How well do first-principles methods describe CsHgSbSe3 (Cmcm)?

Band gap
- calculated, HSE06: 0.97 eV
- calculated, r2SCAN: 0.71 eV
- calculated, r2SCAN+rVV10: 0.66 eV
- lab: 1.6 eV (powder, diffuse reflectance)